According to PET-OMat-S (machine-learned potential), rock-salt HfC [Fm-3m, cubic] (under biaxial strain of -1% in the (001) plane) has a volume of 12 Å³/atom.
According to PBEsol, potassium yttrium copper sulfide (KY2CuS4) [Cmcm, orthorhombic] (under biaxial strain of +1% in the (001) plane) has a volume of 22 Å³/atom. Measurements on unstrained KY2CuS4 (Cmcm) find a volume of 22.50 Å³/atom (diffraction).
According to PBEsol, Sr2FeTeO6 [Fm-3m] has a volume of 13 Å³/atom.
At the Stillinger-Weber (force field) level, ordered Hg0.25Cd0.75S0.5Se0.5 [P3m1, trigonal] shows a volume of 26 Å³/atom.
At the TPSS level, cubic perovskite PbHfO3 shows a volume of 14 Å³/atom. As measured, PbHfO3 (Pbam) has a volume of 14.12 Å³/atom (diffraction).
According to MS2, tin silicide (SnSi5) [P3m1, trigonal] has a volume of 22 Å³/atom.
At the PET-OMat-S (machine-learned potential) level, zincblende MgSe shows a volume of 27 Å³/atom.
At the PBE level, Ni5Zn4Ga intermetallic [P4/m, tetragonal] (-2.4% [001] uniaxial strain) shows a volume of 12 Å³/atom.